crystal	symmetry	case	experiment	method	remark	result
AlTl2LiF6	Fm-3m	-	-	HSE06	-	density 6.621 g/cm³; mean distance to the nearest neighbour 2.098 Å; lattice constant a 8.235 Å; mean distance from the Li site to its 6 nearest neighbours 2.281 Å
Sn3PtBa	I4mm	-	a = 4.85 Å (single crystal, single-crystal X-ray diffraction)	r2SCAN	-	density 8.428 g/cm³; mean distance to the nearest neighbour 2.862 Å; lattice constant a 4.929 Å; lattice constant c 11.17 Å; mean distance from the Sn site to its first shell of neighbours 2.924 Å
SnPbSi2O8	Cmmm	-	-	r2SCAN	-	density 6.852 g/cm³; mean distance to the nearest neighbour 1.843 Å; lattice constant a 6.331 Å; lattice constant b 6.519 Å; lattice constant c 5.990 Å; mean distance from the Pb site to its 6 nearest neighbours 2.124 Å
CrYSi	P4/nmm	-	-	r2SCAN	not the ground state; doubtful	density 5.189 g/cm³; mean distance to the nearest neighbour 2.595 Å; lattice constant a 3.790 Å; lattice constant c 7.531 Å; mean distance from the Cr site to its 4 nearest neighbours 2.455 Å
Au3RhTi4	I4/mmm	-	-	PBEsol	-	density 11.75 g/cm³; mean distance to the nearest neighbour 2.804 Å; lattice constant a 5.627 Å; lattice constant c 7.906 Å; mean distance from the Ti site to its 12 nearest neighbours 2.807 Å
defect chalcopyrite Ga2ZnSe4	-	-	density 5.21 g/cm³ (defect chalcopyrite, structure assignment uncertain), a = 5.496, c = 10.99 Å (thiogallate)	r2SCAN	-	density 5.103 g/cm³; mean distance to the nearest neighbour 2.428 Å; lattice constant a 5.567 Å; lattice constant c 10.94 Å; mean distance from the Ga site to its 4 nearest neighbours 2.422 Å
V2Ta2CN3	Pm	-	-	r2SCAN	-	density 10.88 g/cm³; mean distance to the nearest neighbour 2.108 Å; lattice constant a 5.518 Å; lattice constant b 2.884 Å; lattice constant c 5.673 Å; β of the conventional cell 118.9 °
AlLaO3	P2_1/m	-	AlLaO3 (perovskite, R-3c): density 6.532 g/cm³ (from unit-cell volume)	r2SCAN	-	density 5.065 g/cm³; mean distance to the nearest neighbour 1.906 Å; lattice constant a 5.623 Å; lattice constant b 3.911 Å; lattice constant c 6.793 Å; β of the conventional cell 110.2 °
Ti3S5Se	P3m1	-	-	r2SCAN+D3(BJ)	-	density 3.613 g/cm³; mean distance to the nearest neighbour 2.446 Å; lattice constant a 3.355 Å; lattice constant c 18.05 Å; mean distance from the Ti site to its 6 nearest neighbours 2.456 Å
Au4H4SeS3	Cm	-	-	rVV10	-	density 6.943 g/cm³; mean distance to the nearest neighbour 1.718 Å; lattice constant a 11.78 Å; lattice constant b 7.300 Å; lattice constant c 6.366 Å; β of the conventional cell 122.3 °
BiKSTe	R3m	-	-	PBEsol	-	density 5.461 g/cm³; mean distance to the nearest neighbour 3.001 Å; lattice constant a 4.288 Å; lattice constant c 23.36 Å; mean distance from the K site to its 6 nearest neighbours 3.340 Å
Ba3OSe2	P-3m1	-	-	HSE06	-	density 5.311 g/cm³; mean distance to the nearest neighbour 3.081 Å; lattice constant a 4.392 Å; lattice constant c 10.96 Å; mean distance from the Se site to its 6 nearest neighbours 3.239 Å
Be3CdTe4	P-43m	-	-	HSE06	-	density 5.318 g/cm³; mean distance to the nearest neighbour 2.518 Å; lattice constant a 5.876 Å; mean distance from the Cd site to its 4 nearest neighbours 2.735 Å
Co3RuGeSi3	R3	-	-	r2SCAN	-	density 7.763 g/cm³; mean distance to the nearest neighbour 2.326 Å; lattice constant a 6.359 Å; lattice constant c 7.966 Å; mean distance from the Ru site to its 13 nearest neighbours 2.617 Å
TlK2PBr6	R-3	-	-	r2SCAN	-	density 3.631 g/cm³; mean distance to the nearest neighbour 2.800 Å; lattice constant a 7.638 Å; lattice constant c 21.53 Å; mean distance from the K site to its 6 nearest neighbours 3.365 Å
Tl2AgRbBrCl3	Pm	-	-	r2SCAN	-	density 4.972 g/cm³; mean distance to the nearest neighbour 2.830 Å; lattice constant a 7.033 Å; lattice constant b 4.637 Å; lattice constant c 8.626 Å; β of the conventional cell 110.6 °
AlGa4TlP6	P3m1	-	-	r2SCAN	-	density 4.504 g/cm³; mean distance to the nearest neighbour 2.375 Å; lattice constant a 3.918 Å; lattice constant c 19.30 Å; mean distance from the Tl site to its 4 nearest neighbours 2.532 Å
BiCd2ScO6	R3	-	-	r2SCAN	-	density 7.369 g/cm³; mean distance to the nearest neighbour 2.108 Å; lattice constant a 5.584 Å; lattice constant c 14.39 Å; mean distance from the Cd site to its 3 nearest neighbours 2.222 Å
SnCuZr	P-6m2	-	-	r2SCAN	-	density 8.044 g/cm³; mean distance to the nearest neighbour 2.702 Å; lattice constant a 4.415 Å; lattice constant c 6.690 Å; shortest distance from Sn to another atom 2.582 Å
cubic double perovskite TaAlSr2O6	-	(110) in-plane biaxial strain of +2%	-	r2SCAN	-	density 6.554 g/cm³; mean distance to the nearest neighbour 2.098 Å; shortest distance from O to its first shell of neighbours 1.922 Å; longest distance from O to its first shell of neighbours 2.003 Å; strain normal to the (110) plane -1.145 %
Cd3BeO4	I-42m	-	-	r2SCAN	-	density 6.482 g/cm³; mean distance to the nearest neighbour 1.867 Å; lattice constant a 4.772 Å; lattice constant c 9.232 Å; mean distance from the Cd site to its 4 nearest neighbours 2.198 Å
Zr4GeC2P	P-6m2	-	-	r2SCAN	-	density 6.304 g/cm³; mean distance to the nearest neighbour 2.447 Å; lattice constant a 3.410 Å; lattice constant c 12.88 Å; mean distance from the Zr site to its 3 nearest neighbours 2.345 Å
YNi2Ge2	Fmmm	-	-	PBEsol	-	density 7.475 g/cm³; mean distance to the nearest neighbour 2.480 Å; mean distance from Ni to its 4 nearest neighbours 2.325 Å
NbMo3V8	P-4m2	-	-	r2SCAN	-	density 7.582 g/cm³; mean distance to the nearest neighbour 2.609 Å; lattice constant a 4.962 Å; lattice constant c 7.012 Å; mean distance from Nb to its 16 nearest neighbours 2.949 Å; mean distance from Mo to its 16 nearest neighbours 2.938 Å